Simulation summary

compound, symmetry, case, theory, remark, result, measured
tetragonal CuAl3P2Se2, "P-4m2, no. 115", "vacant Al site (VAl), Wyckoff 2f, x = 0.5, y = 0.5, z = 0.26", r²SCAN with HSE06 band edges, further charges may be stable, triple acceptor level (−3/−2) above Ev 1.12 eV; triple acceptor level (−3/−2) below Ec 0.78 eV, -
tetragonal ErCu4Al8, "I4/mmm, no. 139", "(110) facet, top layer a half-occupied layer of ErCu2, then 2 Al", r²SCAN, -, direction-averaged surface stress (tensile positive) 1.0 N/m, -
orthorhombic In2Te2S, "Imm2, no. 44", "(010) facet, top layer InTe, then S, from the bulk band edges", r²SCAN+rVV10, -, electron affinity (EA) 4.6 eV, -
monoclinic MgZnBi, "C2/m, no. 12", -, r²SCAN+rVV10, -, "interlayer binding energy without relaxation of the isolated layer 25.3 meV/Å^2; centre-to-centre layer separation in the crystal 7.29 Å; d_min (interlayer, atom to atom) 3.86 Å", -
monoclinic AgC2O2, "P21/c, no. 14", -, r²SCAN+rVV10, -, mean atomic volume 12 Å3/atom, -
monoclinic Cu3PSe3S, "Cm, no. 8", "vacant Cu site (VCu), lattice site 2a (0 0 0), growth environment most favourable for its incorporation", r²SCAN with HSE06 band edges, -, defect formation enthalpy with the Fermi energy at midgap -0.30 eV, -
rocksalt lead monoselenide, "Fm-3m, no. 225", "(210) facet, top layer PbSe, then PbSe", r²SCAN+rVV10, -, displacement of surface lead atoms away from the middle of the slab -0.24 Å; displacement of surface selenium atoms away from the middle of the slab -0.12 Å, -
TiNbC, P3m1, "(10-11) surface, ending in Nb over C", r²SCAN, -, WF 3.9 eV, -
orthorhombic TiPd martensite, -, "(001) facet, top layer Pd, then Ti", r²SCAN, -, WF 4.4 eV, -
tetragonal VO(PO4) (oxovanadium(V) phosphate), "P4/n, no. 85", O self-interstitial (O(i)), DD-RSH-CAM, -, double donor level (+1/+2) above Ev 1.50 eV; double donor level (+1/+2) below Ec 3.24 eV, -
beta-YPS, -, "Si-site As (AsSi), at the allowed chemical potentials that minimize its formation energy", r²SCAN with HSE06 band edges, -, defect formation enthalpy with the Fermi energy at midgap 1.08 eV, -
rocksalt barium monosulfide, "Fm-3m, no. 225", -, r²SCAN+rVV10, -, mean atomic volume 33 Å3/atom, volume 32.58 Å³/atom (diffraction)